DFT results

tetragonal LiCd2InTe4 in I-42m; DFT (r2SCAN); calculated largest gap near EF 1.572 eV; calculated HOMO-LUMO gap 1.572 eV
trigonal mercuric bromide in P-3m1; HSE06+D3(BJ); calculated largest gap near EF 2.625 eV; calculated HOMO-LUMO gap 2.625 eV; vs experiment: HgBr2 (Cmc21): band gap = 3.3 eV
Cu2CdGeSe4 in Pmn21, Te substituting for Se (site 3 of 3), 1 in 16; DFT (r2SCAN); calculated largest gap near EF 0.270 eV; calculated HOMO-LUMO gap 0.235 eV; vs experiment: undoped Cu2CdGeSe4 (Pmn21): band gap = 1.27 eV (powder, external quantum efficiency edge)
Ga2AlSb3 in P31m, Sn substituting for Sb (next to 4 Ga), 1 in 18; hybrid DFT (HSE06); calculated largest gap near EF 0.684 eV; calculated HOMO-LUMO gap 0.000 eV